Stillinger-Weber (force field) run on wurtzite ZnSe in P63mc, +2% biaxial strain in the (0001) plane finished: V/N = 23.3 A^3/atom; vs measured: unstrained ZnSe (P63mc): volume = 22.39 Å³/atom (diffraction)
vdW-DF-C09 run on Y3Sc3FeSb2 in Amm2, +2% uniaxial strain along [010] finished: V/N = 23.7 A^3/atom
PET-OMat-S (machine-learned potential) run on Co2NiSi3 in P-3m1, no. 164 finished: V/N = 10.9 A^3/atom
PBE+D3(BJ) run on BiSbSe3 in C2/m finished: V/N = 27.3 A^3/atom